TiSn3S7Se [R3m, rhombohedral] (+2% strain along the [0001] axis, no transverse cell relaxation) was studied in B1WC, where its computed smallest direct gap equals 1.464 eV.

Lu2ScAuO6 [P-1, triclinic] was studied in HSE06, where its computed smallest direct gap equals 3.651 eV and its median energy of the optical transitions equals 9.462 eV.

Within HSE06+D3(BJ), C10H4Br2N4S4 [P21/c, monoclinic] (P = 1 GPa) is found to have a computed smallest direct gap of 1.929 eV.

A 2D slab of NbSe2Cl2 (-1% in-plane uniaxial strain perpendicular to the shortest lattice vector) was studied in r2SCAN, where its computed smallest direct gap equals 1.427 eV.

Within MVS, Bi2SSeTe [Pm] is found to have a computed smallest direct gap of 0.899 eV.

Within r2SCAN, ordered Sr0.75Ca0.25O3 [C2, monoclinic] is found to have a computed smallest direct gap of 2.858 eV.

Cs2Ca2PAs [P4mm, tetragonal] was studied in LDA, where its computed smallest direct gap equals 1.534 eV.

SrPtF6 [Fm-3m, cubic] ((001)-plane biaxial strain: +1.5%) was studied in HSE06, where its computed smallest direct gap equals 4.848 eV, its energy relative to the unstrained cell equals 2.962 meV/atom and its mean in-plane stress, positive in tension equals 1.848 GPa.

Within DD-RSH-CAM, alpha-quartz SiO2 (+3.6% [11-20]/[0001] shear strain) is found to have a computed smallest direct gap of 11.05 eV and a median energy of the optical transitions of 18.92 eV. Experiment gives unstrained SiO2 (P42/mnm) an optical gap of 8.75 eV (single crystal, 290 K, optical absorption threshold).

Cs2GeCl5Br [I4mm, tetragonal] was studied in DSH, where its computed smallest direct gap equals 5.157 eV.

C5H3I2N [Fmm2] (at 2 GPa) was studied in PBEsol+D3(BJ), where its computed smallest direct gap equals 2.932 eV.

Within HSE06, LiCa2AgCl6 [R3, rhombohedral] (P = 1.5 GPa) is found to have a computed smallest direct gap of 5.375 eV and a median energy of the optical transitions of 10.91 eV.